Experimentally, ZnLaAsO (phase not stated) has a band gap of 1.5 eV (approximate). We ran optB88-vdW on ZnLaAsO (space group R-3m, rhombohedral) and found that its calculated band gap is 0.93 eV.
When Hg2AsI2 (space group P-1) (at 6 GPa) is calculated with r2SCAN+D3(BJ), the volume is 27.8 Å³ per atom.
When AlRhTa (space group Imma, orthorhombic) is calculated with DFT-HSE06, the volume is 15.0 Å³ per atom.
When Nb2Ti2CN2 (space group Imm2) is calculated with DFT-HSE06, the formation energy is -1.20 eV per atom.
We ran DFT-HSE06 on La2MgNa (space group Pmm2, orthorhombic) (remark: without LO-TO splitting) and found that its highest zone-center phonon is 163 cm⁻¹.
When HgPAs (space group R3m, rhombohedral) is calculated with DFT-PBEsol, the bulk modulus is 26 GPa.
Measurements on NiSi (Pnma) find a volume of 12.15 Å³/atom (diffraction). When nickel monosilicide (NiSi) (space group Immm, orthorhombic) is calculated with HISS (remark: doubtful: it relaxed to a cell whose proportions differ from the given one's by over 8%), the volume is 11.7 Å³ per atom.
As measured, unstrained GaMnCo2 (Fm-3m) has a band gap of 0 eV (a metal, no gap). When Heusler GaMnCo2 ((111) biaxial strain, ε = +2%) is calculated with DFT-r2SCAN, the calculated band gap is 0.00 eV.
We ran vdW-DF2 on Ni2LaPC (space group Cmcm, orthorhombic) and found that its formation energy is -0.42 eV per atom.
We ran DFT-HSE06 on Mg2Na2PAs (space group P4mm, tetragonal) and found that its calculated smallest direct gap is 2.104 eV.
When Ga2Al2PBi3 (space group P3m1, trigonal) is calculated with DFT-PBEsol, the shear modulus (Hill average) is 22.36 GPa, the Young's modulus (Hill average) is 58.11 GPa, the elastic constant C11 is 78.16 GPa, the elastic constant C12 is 37.25 GPa, the elastic constant C13 is 26.64 GPa and the elastic constant C33 is 97.03 GPa.
When Al9TiTa2 (space group Fmmm, orthorhombic) is calculated with DFT-PBEsol, the calculated band gap is 0.00 eV.
When Al8Ta3Y (space group R3m, rhombohedral) is calculated with DFT-PBEsol, the calculated band gap is 0.00 eV.
When Ca2VO3 (space group C2/m) is calculated with DFT-HSE06, the volume is 12.3 Å³ per atom.
When Ti2SiC (space group P4/mmm, tetragonal) (uniaxial [100] strain of -1%) is calculated with DFT-HSE06, the lowest optical phonon at the zone centre (negative if imaginary) is -79.69 cm⁻¹.
When LiNO2 (space group Imm2) is calculated with PBEsol+D3(BJ), the volume is 9.8 Å³ per atom.
We ran vdW-DF-C09 on Cu4ZrMg (space group F-43m, cubic) and found that its density of states within about 0.2 eV of the Fermi level is 0.441 states/eV per atom.
We ran DFT-PBEsol on Ti3N (space group Cmmm, orthorhombic) (remark: without LO-TO splitting) and found that its highest zone-center phonon is 702 cm⁻¹.
When CsZnSb (space group P-6m2) is calculated with DFT-PBEsol, the bulk modulus is 27 GPa.
We ran MACE-MPA-0 (machine-learned potential) on TaTiZn (space group P4/nmm, tetragonal) and found that its volume is 16.7 Å³ per atom.
We ran DFT-HSE06 on Cu2AgI4 (space group I-4, tetragonal) and found that its formation energy is -0.36 eV per atom.
When CdRuSrH6 (space group Cm, monoclinic) is calculated with MVS (remark: doubtful), the hole mass (harmonic mean over directions) is 6.336 m_e.
We ran DFT-r2SCAN on CaB2C2 (space group Pnnm) and found that its formation energy is -0.34 eV per atom.
When GaAl2In3Sb6 (space group P31m, trigonal) is calculated with SevenNet-0 (machine-learned potential), the volume is 33.3 Å³ per atom.
When Ta2Ru2NiCo3 (space group C2/m) is calculated with DFT-PBEsol (remark: without LO-TO splitting), the highest zone-center phonon is 289 cm⁻¹.
When HfLu2MgO6 (space group R3, rhombohedral) is calculated with mBEEF, the formation energy is -3.63 eV per atom.
As measured, MgSiO3 (Pnma) has a refractive index of 1.738 (orthorhombic perovskite, single crystal, at 589 nm, greatest principal value). As measured, MgSiO3 (Pbca) has an electronic permittivity of 2.69 (along b, 60 K, polarised infrared reflectance). When bridgmanite (magnesium metasilicate) is calculated with DFT-r2SCAN, the lowest optical phonon at the zone centre (negative if imaginary) is 180.5 cm⁻¹, the mean electronic relative permittivity is 3.183 and the long-wavelength refractive index (mean over directions) is 1.784.
When Be2SeTe (space group I-42d, tetragonal) is calculated with DFT (LDA), the calculated band gap is 2.02 eV.
We ran DFT-r2SCAN on VWSi2 (space group P-6m2, hexagonal) and found that its formation energy is -0.13 eV per atom.
We ran PET-MAD-S 1.6 (machine-learned potential) on InPtAu2 (space group I4/mmm, tetragonal) and found that its elastic constant C44 is 20.77 GPa, its Poisson's ratio (Hill average) is 0.408, its longitudinal speed of sound in a polycrystal is 3.124 km/s, its transverse speed of sound in a polycrystal is 1.230 km/s and its elastic Debye temperature is 159.2 K.
When Hf2Ru (space group P4/mmm) is calculated with GAM, the formation energy is -0.46 eV per atom.
When HgCd5Se2Te4 (space group P3m1) is calculated with DFT-r2SCAN, the density is 5.981 g/cm³, the mean distance to the nearest neighbour is 2.757 Å, the lattice constant a is 4.541 Å, the lattice constant c is 22.24 Å and the mean distance from the Hg site to its 4 nearest neighbours is 2.823 Å.